DFT results

We ran DFT-r2SCAN on orthorhombic MgP₂ (Pna2₁) and found that its pressure coefficient of the band gap dE_g/dP is -17.9 meV/GPa, its calculated volume deformation potential of the band gap aV is 1.05 eV, its calculated logarithmic volume derivative of the minimum direct bandgap is 0.87 eV and its modulus of hydrostatic compression is 58.6 GPa.
When orthorhombic C₆H₄Cl₂N₂Ni (Pnma) is calculated with r2SCAN+rVV10, the pressure coefficient of the band gap dE_g/dP is -103 meV/GPa, the calculated volume deformation potential of the band gap aV is 2.08 eV, the calculated logarithmic volume derivative of the minimum direct bandgap is 0.61 eV, the d ln M/d ln V is -0.02 and the modulus of hydrostatic compression is 20.2 GPa.
When LiFePO4 (olivine, Pnma) is measured, the bulk modulus is 99 GPa (powder, 300 K, equation of state from X-ray diffraction). When β-lithium ferrophosphate is calculated with r2SCAN+U, the pressure coefficient of the band gap dE_g/dP is -14.1 meV/GPa, the calculated volume deformation potential of the band gap aV is 1.64 eV, the calculated logarithmic volume derivative of the minimum direct bandgap is 1.55 eV, the d ln M/d ln V is 0.05 and the modulus of hydrostatic compression is 117 GPa.
We ran DFT-r2SCAN on orthorhombic Y₂ScN₃ (Immm) and found that its pressure coefficient of the band gap dE_g/dP is -9.4 meV/GPa, its calculated volume deformation potential of the band gap aV is 1.69 eV, its calculated logarithmic volume derivative of the minimum direct bandgap is 2.55 eV and its modulus of hydrostatic compression is 180 GPa.
We ran DFT-r2SCAN on tetragonal ordered BeGe₀.₅Si₀.₅P₂ (I4̄) and found that its pressure coefficient of the band gap dE_g/dP is -18.3 meV/GPa, its calculated volume deformation potential of the band gap aV is 1.75 eV, its calculated logarithmic volume derivative of the minimum direct bandgap is 2.42 eV and its modulus of hydrostatic compression is 95.4 GPa.
We ran r2SCAN+rVV10 on orthorhombic AsOF (Pna2₁) and found that its pressure coefficient of the band gap dE_g/dP is -17.6 meV/GPa, its calculated volume deformation potential of the band gap aV is 0.20 eV, its calculated logarithmic volume derivative of the minimum direct bandgap is 0.08 eV and its modulus of hydrostatic compression is 11.6 GPa.
We ran DFT-r2SCAN on full-Heusler Fe2TaAl (Fm-3m) and found that its pressure coefficient of the band gap dE_g/dP is 3.5 meV/GPa, its calculated volume deformation potential of the band gap aV is -0.83 eV, its calculated logarithmic volume derivative of the minimum direct bandgap is -0.92 eV and its modulus of hydrostatic compression is 239 GPa.
When alpha-diterbium trisulfide is calculated with DFT-r2SCAN (remark: 4f levels left out), the pressure coefficient of the band gap dE_g/dP is -26.8 meV/GPa, the calculated volume deformation potential of the band gap aV is 2.31 eV, the calculated logarithmic volume derivative of the minimum direct bandgap is 2.53 eV and the modulus of hydrostatic compression is 86.0 GPa.